Computed values

HfZrNbSe6 in P3m1; r2SCAN+rVV10; theoretical bandgap energy: 0.00 eV
Lu2CdSe4 in Fd-3m, cubic, biaxially strained by +1% in the (110) plane; PBE; theoretical bandgap energy: 0.58 eV
CoNi3Sn4 in P2/m, monoclinic; PBE; theoretical bandgap energy: 0.00 eV
cobalt aluminide in R-3m, rhombohedral, uniaxial strain ∥ [11-20]: -1.5%; PBE; theoretical bandgap energy: 0.00 eV; vs experimental value: unstrained CoAl (Pm-3m): band gap = 0 eV (metallic, no gap)
silver(I) nitrate in R-3c, rhombohedral; HSE06@PBE; theoretical bandgap energy: 3.23 eV
Ag3Hg3Sn2 in Pmm2, orthorhombic; r2SCAN; theoretical bandgap energy: 0.00 eV
HfSSe, freestanding sheet; PBE; theoretical bandgap energy: 0.85 eV
O3-NaCoO2 in R-3m, at 15 GPa; LDA (VWN); theoretical bandgap energy: 0.84 eV
cubic potassium niobium oxide; HSE06@PBE; theoretical bandgap energy: 3.44 eV
ordered InP0.5As0.5 in Pmn21, orthorhombic; HSE06; theoretical bandgap energy: 0.87 eV
Li in Fm-3m; PBEsol; theoretical bandgap energy: 0.00 eV; vs experimental value: Li (bcc, Im-3m): band gap = 0 eV (a metal, no gap)
HfTi3CN3 in Amm2, orthorhombic, lattice fixed to that of HfZr3CN3; PBE; theoretical bandgap energy: 0.00 eV
ordered GaSe0.5S0.5 in P-6m2, hexagonal; PBE+D3; theoretical bandgap energy: 1.03 eV
LAO in Imma, orthorhombic; LDA (VWN); theoretical bandgap energy: 3.74 eV; vs experimental value: LaAlO3 (R-3c): band gap = 5.6 eV (single crystal, optical measurement)
B3P2N in Cmc21, orthorhombic; LDA; theoretical bandgap energy: 1.68 eV
ordered Hf0.5Zr0.5O2 in P-4m2, tetragonal, biaxially strained by +1.5% in the (001) plane; HSE06@PBE; theoretical bandgap energy: 6.00 eV
InAlN2 in P3m1, +1.5% biaxial strain in the (0001) plane, other dimensions held; LDA; theoretical bandgap energy: 1.05 eV; vs experimental value: Al0.5In0.5N (alloy, wurtzite, P63mc): optical gap = 2.56 eV (film, sputtered on sapphire, degenerate n-type 10^20-10^21 cm-3, Burstein-Moss shifted)
ScCu2GaO4 in P-3m1, trigonal, biaxially strained by -1.5% in the (0001) plane; HSE06; theoretical bandgap energy: 2.45 eV
Ba2Hf2N3H3 in P-4m2, on the lattice of Ba2Hf2N3F3; LDA; theoretical bandgap energy: 1.32 eV
rock salt rubidium fluoride; HSE06@PBE; theoretical bandgap energy: 7.82 eV; vs experimental value: band gap = 10.3 eV (NaCl structure)
MgHgSe2 in R3m; GW (G₀W₀@PBE); theoretical bandgap energy: 0.92 eV
Pt3PdSi4 in Pm, monoclinic, biaxially strained by -1.2% in the (100) plane; PBE; theoretical bandgap energy: 0.00 eV
ZrPtSi in Pnma; WC; theoretical bandgap energy: 0.00 eV
orthorhombic silicon diselenide; HSE06@PBE; theoretical bandgap energy: 2.60 eV; vs experimental value: SiSe2 (phase not stated): band gap = 2.4 eV
CsCl-type CsI in Pm-3m; PBEsol; theoretical bandgap energy: 4.08 eV; vs experimental value: band gap = 6.4 eV (B2 (CsCl type), at zero pressure)
Na4FeO3 in Cc, monoclinic, uniaxial strain ∥ [001]: +2%; HSE06; theoretical bandgap energy: 1.85 eV
PbTiO2S in P4/mmm, tetragonal, at 7.5 GPa; mBJ; theoretical bandgap energy: 0.27 eV
CoNi3Si4 in R3, rhombohedral, -1.5% (0001) biaxial strain, out-of-plane dimension fixed; PBEsol; theoretical bandgap energy: 0.00 eV
cubic germanium monotelluride; PBE0 (remark: doubtful: the step to a band edge, which was taken from another method's bands, may not hold here); theoretical bandgap energy: 1.01 eV; vs experimental value: GeTe (R3m): optical gap = 0.8 eV (crystalline, approximate absorption edge, probably Burstein-shifted above the true gap)
ordered Ga0.75Al0.25As in Cm, monoclinic, -4.5% (010) biaxial strain, out-of-plane dimension fixed; PBE+D3(BJ); theoretical bandgap energy: 0.71 eV; vs experimental value: Ga0.75Al0.25As (alloy, F-43m): band gap = 1.81 eV (film, 300 K, direct, reflectivity)
ordered Cd0.5Zn0.5S0.375Te0.625 in P3m1, trigonal; PBEsol; theoretical bandgap energy: 0.00 eV
YLuAl2O6 in I-42m, tetragonal; HSE06@PBE; theoretical bandgap energy: 5.66 eV